Simulation summary

According to HSE06, Mg$_4$S$_4$SeTeZn$_2$ (Cm) (strained +1.5% in shear between [001] and [010]) (remark: without LO-TO splitting) has a top zone-centre optical mode of 349 cm-1.

At the PET-MAD-S 1.6 (machine-learned potential) level, GaP (I4/m) (pressure: 1 GPa) (remark: without LO-TO splitting) shows a top zone-centre optical mode of 355 cm-1. Experimentally, GaP (F-43m) at ambient pressure has a highest zone-centre phonon of 366 cm⁻¹ (300 K, infrared reflectivity).